Computed values

Within DFT (r2SCAN), MoSi2-type FeAl<sub>2</sub> is found to have a total magnetic moment per atom of 0.00 μB per atom.
LuScO2Cl2 (space group P2/m) was studied in DFT (r2SCAN), where its volumetric mass density equals 5.00 g/cm3, its energy above the convex hull of competing phases equals 8 meV atom⁻¹ and its energy of cohesion equals 6.09 eV atom⁻¹.
Si: silicon with 2 Cu and 1 Si added, structure feed73 was studied in DFT (r2SCAN), where its energy difference ΔE with respect to the starting configuration equals 0.84 eV.
Within DFT (r2SCAN), Rb2Mg3O4 (space group Ibam) is found to have a volumetric mass density of 3.50 g/cm3, an energy above the convex hull of competing phases of 81 meV atom⁻¹ and an energy of cohesion of 4.26 eV atom⁻¹.
Within r²SCAN+rVV10, ordered Cd<sub>0.6</sub>Zn<sub>0.4</sub>Cl<sub>2</sub> (space group R-3m) is found to have an E<sub>exf</sub> of 10.3 meV/Å^2.
⅔ Br + ⅓ CN on Si(111) was studied in r²SCAN, where its ionisation potential I<sub>p</sub> equals 6.71 eV and its electron affinity (EA) equals 5.95 eV.
Li<sub>2</sub>BaO<sub>2</sub> (space group Pnma) was studied in evGW0, where its theoretical energy band gap equals 5.85 eV.
Within HSE (33% exact exchange), CuGaSe2, doped with 10^20.2 cm⁻³ Be, grown at 950 °C with anion share 1 and copper share 1 and 10^0 bar of hydrogen, annealed at 600 °C is found to have an acceptor level above the valence band maximum of 0.0408 eV.
Within DFT (r2SCAN), interstitial O in Cs5GdO4 (space group Cm) is found to have an interstitial oxygen binding energy of 0.93 eV, a V(host + one O atom) − V(host) of 7.2 Å³ and a difference in total cell magnetic moment (with minus without one interstitial O atom) of 0.00 μB.
lithium hafnate (space group C2/m) was studied in DFT (r2SCAN), where its hole self-trapping energy equals 0.75 eV and its STH level depth equals 2.31 eV.
tantalum oxynitride(210) surface (space group P2<sub>1</sub>3) was studied in DFT (r2SCAN) (remark: perhaps lowered by a distortion), where its surface energy γ equals 0.98 J m⁻².
Within hybrid DFT (HSE06), NeWS<sub>2</sub> (space group P-6m2) is found to have a theoretical energy band gap of 2.29 eV.
LaUS2 (space group R-3m) was studied in r²SCAN, for its lowest face, where its specific surface energy equals 0.72 J m⁻² and its work function equals 2.25 eV.
Within DFT (r2SCAN), K2NiF4-type Ba<sub>2</sub>ZrS<sub>4</sub> is found to have a heat of formation of -2.23 eV atom⁻¹.
Within DD-r²SCANH, boron oxyfluoride (space group Pmn2<sub>1</sub>) is found to have an excess of the smallest direct bandgap over the fundamental bandgap at the DD-r2SCANH level of 0.00 eV.
Rh<sub>3</sub>Ga<sub>4</sub> (space group R-3m) was studied in DFT (r2SCAN), where its total magnetic moment per atom equals 0.00 μB per atom.
CuGaCl4 (space group P-42c) was studied in DFT (r2SCAN), where its volumetric mass density equals 1.47 g/cm3, its energy above the convex hull of competing phases equals 39 meV atom⁻¹ and its energy of cohesion equals 3.06 eV atom⁻¹.
Ca<sub>5</sub>Si<sub>3</sub> (space group I4/mcm) was studied in DFT (r2SCAN), where its heat of formation equals -0.56 eV atom⁻¹. In the lab, Ca5Si3 (I4/mcm) shows a formation enthalpy of -442.4 kJ/mol (powder, 298 K, Knudsen effusion mass spectrometry and microbalance).
Within the study of a defect (r²SCAN, against HSE06's band edges, with one trapped carrier's self-interaction removed), sodium substituting for mercury (Na<sub>Hg</sub>) in Hg<sub>3</sub>TeO<sub>6</sub> (space group Ia-3) is found to have an E<sub>form</sub> (mid-gap Fermi level, growth conditions favoring the defect) of 1.21 eV.
Within DFT (r2SCAN), Li<sub>2</sub>Er<sub>8</sub>H<sub>8</sub>S<sub>9</sub> (space group R-3m) is found to have an area-averaged γ of the equilibrium crystal shape (ECS) of 0.63 J m⁻², a dominant facet family's share of the equilibrium crystal shape (ECS) area of 59 %, a flatness of the crystal's equilibrium form of 2.66, an elongation of the equilibrium crystal habit of 1, a sphericity of the Wulff shape of 0.74 and a formation energy at a particle size of 5 nm of -1.654 eV atom⁻¹.
Within DFT (PBEsol), hydrogen at an interstitial site (H<sub>i</sub>) in PaIr<sub>3</sub>B<sub>2</sub> (space group P6/mmm) is found to have an interstitial hydrogen binding energy of -0.54 eV, a V(host + one H atom) − V(host) of 2.7 Å³ and a difference in total cell magnetic moment (with minus without one interstitial H atom) of 0.00 μB.
Within DFT (r2SCAN), Tb<sub>2</sub>Ni<sub>2</sub>In (space group Cmmm) (remark: 4f moments left out) is found to have a total magnetic moment per atom of 0.00 μB per atom.
marcasite-type ruthenium diantimonide(101) surface was studied in r²SCAN+rVV10, where its vacuum work function equals 4.74 eV.
Within r²SCAN+rVV10, BaAc<sub>2</sub>Pd<sub>2</sub>Pt (space group Cmcm) is found to have a volume per atom of 28.3 Å^3/atom.
Within r²SCAN+rVV10, the (21-30) surface of BiCuTeSe (space group P63mc) is found to have a surface energy γ of 0.44 J m⁻².
10^19.5 cm⁻³ Ga-doped Si–45 at.% Ge grown at a temperature of 600 °C was studied in r²SCAN (remark: an upper limit), where its log10 of the compensating charge concentration in cm⁻³ equals 12.
Within LDA, WC/2.8 nm HfO<sub>2</sub>/0.4 nm SiO<sub>2</sub> (O plane: 1 N, contact plane: 2 Pt + 1 Ru) is found to have a threshold voltage of 0.153 V, a log₁₀ of the gate dielectric leakage of -5.96 A/cm², an areal carrier density in the channel of 9.25 10¹²/cm², an effective work function of the gate electrode (Φ<sub>m</sub>,eff) of 4.36 eV and a work of separation W<sub>sep</sub> of 3.74 J m⁻².
Within r²SCAN-D4, MOF-74(Mg) with 2 out of 6 Mg atoms replaced by Ni and Cl on the aromatic rings is found to have a PH<sub>3</sub> binding energy of 102 kJ mol⁻¹, a CO<sub>2</sub> binding energy of 58.9 kJ mol⁻¹, a density (calc.) of 1.28 g/cm3 and a diameter of the largest free sphere (D<sub>f</sub>) of 7.9 Å.
Within DFT (PBE), rock-salt scandium arsenide (space group Fm-3m) is found to have a heat of formation of -1.38 eV atom⁻¹. Experimentally, it has a formation enthalpy of -65.2 kcal/mol (NaCl structure).
Within DFT (r2SCAN), Ca<sub>5</sub>Pd<sub>2</sub>Ge (space group I4/mcm) is found to have a volume per atom of 26.5 Å^3/atom.
IrGa<sub>3</sub> (space group Cmcm) was studied in DFT (r2SCAN), where its volume per atom equals 16.1 Å^3/atom.
Within RPBE, LaAgSi(10-11) surface (space group P-6m2) is found to have a dissociative adsorption barrier of gas-phase NH<sub>3</sub> (RPBE) of 0.30 eV, a dissociation barrier of adsorbed NH<sub>3</sub> (RPBE) of 0.93 eV, a DFT-RPBE transition state energy for dissociative chemisorption of NH<sub>3</sub> of 0.30 eV and an adsorption energy of intact NH<sub>3</sub> (RPBE) of -0.63 eV.